Calculated properties

According to HSE06, polar orthorhombic HfO2 (S.G. 29, Pca21), 6.25% O site vacancies, uncompensated (stress-free, Hf32O60 cell) (remark: not checked against measurements) has a lattice constant a of 5.245 Å, a lattice constant b of 5.028 Å and a lattice constant c of 5.027 Å.

According to RPBE, AlB2 in P6/mmm, #191 has a lattice constant a of 3.0244 Å and a lattice constant c of 3.3153 Å. Experiment gives it a = 3, c = 3.24 Å (hexagonal).

According to r2SCAN+rVV10, gadolinium-doped HfO2 in the polar Pca2_1 phase, Gd on 6.25% of cation sites with compensating V_O on 1.56% of O sites ((001) film at -2% biaxial strain, one quasi-random Hf30Gd2O63 cell) (remark: not checked against measurements) has a lattice constant a of 5.146 Å, a lattice constant b of 4.936 Å and a lattice constant c of 5.146 Å.

According to RPBE, tetragonal Pt2Si has a lattice constant a of 3.9902 Å and a lattice constant c of 6.0516 Å. When Pt2Si (I4/mmm) is measured, a = 3.948, c = 5.963 Å (diffraction).

According to GGA-PBEsol, wz-AlN with a cation-site Sc concentration of 45.8% (stress-free, one quasi-random Al26Sc22N48 cell) has a lattice constant a of 3.364 Å and a lattice constant c of 4.809 Å.

At the r2SCAN+rVV10 level, perovskite-phase SrTiO3 with 1 gallium and 1 tantalum co-substituted for titanium in every 8 formula units (lowest arrangement found, stress-free, space group R3, pseudocubic axes a ≤ b ≤ c) (remark: not checked against measurements) shows a lattice constant a of 3.908 Å, a lattice constant b of 3.908 Å, a lattice constant c of 3.908 Å, a volume per formula unit of 59.66 Å³, a mean bond angle at the anions that join octahedra of 170.6 degrees and a largest deviation of a cell angle from 90° of 0.1 degrees.

According to GGA-PBEsol, zinc blende Al0.75Sc0.25N with Ca on 6.25% of the cation sites and compensating vacancies on 2.08% of the N sites (stress-free, one quasi-random Al33Sc12Ca3N47 cell) (remark: not checked against measurements) has a lattice constant a of 4.539 Å.

At the r²SCAN level, MgNi2P in Pnma (axes c < b < a) shows a lattice constant a of 6.405 Å, a lattice constant b of 6.294 Å and a lattice constant c of 4.978 Å. In the lab, it shows a = 6.477, b = 6.364, c = 5.001 Å (Guinier X-ray powder diffraction, on the paper's own axes).

At the r²SCAN level, wz-Al0.75Sc0.25N with O impurities on 6.25% of anion lattice sites, compensated by vacancies on 2.08% of cation lattice sites ((0001) film at +2% biaxial strain, one quasi-random Al35Sc12N45O3 cell) (remark: not checked against measurements) shows a lattice constant a of 3.289 Å and a lattice constant c of 4.913 Å.

At the r²SCAN level, polar o-ZrO2 with 12.5% of the cations replaced by Ti ((111) film at +2% biaxial strain, one quasi-random Zr28Ti4O64 cell) (remark: not checked against measurements; the polar phase is strongly distorted) shows a lattice constant a of 5.365 Å, a lattice constant b of 5.063 Å and a lattice constant c of 5.095 Å.

According to LDA, wz-GaN with a cation-site Y concentration of 33.3% ((0001) film at +1% biaxial strain, one quasi-random Ga32Y16N48 cell) (remark: not checked against measurements) has a lattice constant a of 3.401 Å and a lattice constant c of 5.185 Å.

According to r²SCAN, polar orthorhombic (Pca21) ZrO2 with Ni on 6.25% of the cation sites and compensating vacancies on 3.12% of the O sites (stress-free, one quasi-random Zr30Ni2O62 cell) (remark: not checked against measurements) has a lattice constant a of 5.261 Å, a lattice constant b of 5.072 Å and a lattice constant c of 5.108 Å.

According to RPBE, PdTe2 in P-3m1, #164 (remark: without dispersion, so weakly bound layers or chains may lie too far apart) has a lattice constant a of 4.137 Å and a lattice constant c of 5.313 Å. In experiments on it, a = 4.035, c = 5.129 Å (Cd(OH)2 (C6) type, single crystal, X-ray diffraction).

According to LDA, lanthanum-doped AlN, hexagonal BN-like polymorph with planarity enforced, 8.33% cation-site doping (clamped to the wurtzite phase's (0001) plane at +3% biaxial strain, one quasi-random Al44La4N48 cell) (remark: not checked against measurements) has a lattice constant a of 3.256 Å and a lattice constant c of 4.422 Å.

At the GGA-PBEsol level, wz-Ga0.75Sc0.25N with a cation-site In concentration of 4.17% (stress-free, one quasi-random Ga34Sc12In2N48 cell) (remark: not checked against measurements) shows a lattice constant a of 3.282 Å and a lattice constant c of 5.221 Å.

At the r²SCAN level, layered hexagonal (held flat) GaN with Sc on 50% of the cation sites, with the dopants confined to every second basal plane (stress-free, Ga24Sc24N48 cell) shows a lattice constant a of 3.546 Å and a lattice constant c of 4.487 Å.

According to GGA-PBEsol, wurtzite AlN with Mg on 12.5% of the cation sites and Mo on 4.17% of the cation sites (stress-free, one quasi-random Al40Mg6Mo2N48 cell) (remark: not checked against measurements) has a lattice constant a of 3.166 Å and a lattice constant c of 4.998 Å.

At the r²SCAN level, FeAl6 in Cmcm, #63 (axes b < a < c) shows a lattice constant a of 7.383 Å, a lattice constant b of 6.407 Å and a lattice constant c of 8.684 Å. Measurements on it find a = 7.437 Å (diffraction, on the paper's own axes).

According to GGA-PBEsol, NaCl-type Al0.67Sc0.33N with O substituting 6.25% of the anions, charge-balanced by vacancies on 2.08% of the cation sites (stress-free, one quasi-random Al31Sc16N45O3 cell) (remark: not checked against measurements) has a lattice constant a of 4.210 Å.

At the LDA level, zinc blende GaN with Zn on 16.7% of the cation sites and Si on 16.7% of the cation sites (stress-free, one quasi-random Ga32Zn8Si8N48 cell) (remark: not checked against measurements) shows a lattice constant a of 4.412 Å.

According to r²SCAN, ZrNi2Si2 in I4/mmm, #139 has a lattice constant a of 3.749 Å and a lattice constant c of 9.6481 Å. When it is measured, a = 3.75, c = 9.68 Å (diffraction).

According to r2SCAN+rVV10, the (11-20) 180° domain wall in wurtzite Al0.583In0.417N (the armchair inversion boundary, one random arrangement of 240 sites) has a lattice constant a (of a single domain) of 3.277 Å and a lattice constant c (of a single domain) of 5.288 Å.

According to r²SCAN, rock salt AlN with Mg on 16.7% of the cation sites and Ti on 16.7% of the cation sites (stress-free, one quasi-random Al32Mg8Ti8N48 cell) (remark: not checked against measurements) has a lattice constant a of 4.122 Å.

According to HSE06, polar orthorhombic (Pca21) Hf0.5Zr0.5O2 with Ti on 18.8% of the cation sites (stress-free, one quasi-random Hf13Zr13Ti6O64 cell) (remark: not checked against measurements) has a lattice constant a of 5.315 Å, a lattice constant b of 4.982 Å and a lattice constant c of 5.044 Å.